DFT results

PET-OMat-S (machine-learned potential) run on monoclinic Sc6Bi3SbTe2 (space group C2) finished: isotropic shear modulus μ (Hill approximation) = 28.69 GPa, isotropic Young's modulus in the Voigt–Reuss–Hill (VRH) scheme = 73.83 GPa, maximum phonon frequency at Γ (simulation cell) = 200.1 cm⁻¹, enthalpy of mixing ΔH_mix from the Immm end members Sc3Sb2Te and Sc3Bi2Te = -0.018 meV per atom, ν_H = 0.287, aggregate compressional wave velocity V_P = 3.801 km s⁻¹
PBEsol+D3(BJ) run on orthorhombic CuGaSiO4 (space group Imma) (remark: doubtful: it includes the strain energy of another functional's geometry) finished: ΔE_f = -1.80 eV atom⁻¹
GGA-PBEsol run on La4Pd3O8 (space group I4/mmm), +1.6% biaxial strain in the (001) plane, other dimensions held finished: mean density of states in a window of roughly ±0.4 eV centred on E_F = 0.155 states/eV per atom, strain-induced change in total energy = 9.976 meV per atom, average in-plane stress (tensile positive) = 6.733 GPa
r²SCAN-L run on FeCuN (space group P4/nmm), at 12 GPa finished: mean density of states in a window of roughly ±0.2 eV centred on E_F = 0.801 states/eV per atom, electron spin polarization in an energy window around E_F = -56.02 %, largest local spin magnetic moment μ_spin = 1.808 μB
r²SCAN+D3(BJ)-ATM run on rhombohedral Ca2CdWO6 (space group R3) (remark: doubtful) finished: hole conductivity effective mass (directional harmonic mean) = 2.048 mₑ
evGW0@r²SCAN run on trigonal ordered Mg0.25Zn0.75Se (space group P3m1), on the lattice of MgZn3S4 finished: calculated VBM–CBM gap = 3.73 eV
HSE12s run on AuSnSb (space group Pmn21), on the lattice of NiSnSb finished: calculated VBM–CBM gap = 0.00 eV
DD-RSH-CAM run on Cd7ZnTe8 (space group P3m1) finished: calculated VBM–CBM gap = 1.84 eV
PBEsol0 run on tetragonal ZnPbP2 (space group I-42d), on the lattice of ZnSnP2 finished: calculated VBM–CBM gap = 1.29 eV
r²SCAN run on monoclinic LaMoO4 (space group C2/c) finished: mean density of states in a window of roughly ±0.4 eV centred on E_F = 0.206 states/eV per atom, electron spin polarization in an energy window around E_F = 97.06 %, isotropic shear modulus μ (Hill approximation) = 52.40 GPa, isotropic Young's modulus in the Voigt–Reuss–Hill (VRH) scheme = 138.1 GPa, largest local spin magnetic moment μ_spin = 0.542 μB, ν_H = 0.318
HSE run on delafossite copper scandium oxide (space group R-3m) finished: calculated VBM–CBM gap = 3.63 eV [measured: optical gap 3.88 eV (3-layer polytype, powder, UV-vis absorption spectra)]
rVV10 run on tetragonal Cu2CrS4 (space group P-42m), +2% biaxial strain in the (001) plane finished: calculated direct band gap = 0.459 eV